Simulation summary

| compound | symmetry | case | method | remark | result | experimental value |
|---|---|---|---|---|---|---|
| Cs2Y2MgZnSe6 | Amm2 | - | r2SCAN | - | hole conductivity effective mass (directional harmonic mean) 0.600 m_e; largest normal-mode wavenumber at the simulation cell's Brillouin-zone center 342.9 cm^-1; mixing enthalpy with respect to Cmcm CsYZnSe3 and Cmcm CsYMgSe3 0.711 meV per atom | - |
| Sn4CGe3 | P-4m2 | - | rev-vdW-DF2 | - | ΔE_f 0.40 eV atom⁻¹ | - |
| ZrTa3Si4Te4 | I4mm | +2.4% biaxial strain in the (001) plane, other dimensions held | r²SCAN+D3(BJ) | - | mean nearest-neighbour (NN) spacing 2.713 Å; shortest Zr–neighbor distance in the first coordination shell 2.765 Å; maximum distance from Zr to its first-shell neighbors 2.899 Å | - |
| Ba2SrCaAg | P4/mmm | - | vdW-DF-cx | - | volume per atom 46.3 Å3/atom | - |
| Ag2Ga2STe3 | C2 | at 3 GPa | r2SCAN | without LO-TO splitting | highest phonon wavenumber at q = 0 (without LO–TO splitting) 342 cm^-1 | - |
| Sn3PbS3Se | Pmmm | - | HISS+SOC | - | volume per atom 25.4 Å3/atom | - |
| AlGaSe5 | I-4 | at 0.5 GPa | HSE12s | - | calculated min. direct gap 2.507 eV | - |
| NbPdCu4 | F-43m | - | PBEsol | - | incompressibility 196 GPa | - |
| B4PAs2Sb | Pmm2 | - | LDA | - | calculated min. direct gap 0.724 eV | - |
| CsLiSe | P4_2/mmc | - | mBEEF | - | volume per atom 39.2 Å3/atom | - |
| InGeTe3 | P-31m | - | rVV10 | - | C33 37.88 GPa; C44 13.37 GPa; Hill-averaged Poisson ratio 0.304 | - |
| γ-germanium nitride | Fd-3m | - | PBEsol | without LO-TO splitting | highest phonon wavenumber at q = 0 (without LO–TO splitting) 825 cm^-1 | highest zone-centre phonon = 854 cm⁻¹ (polycrystal, Raman) |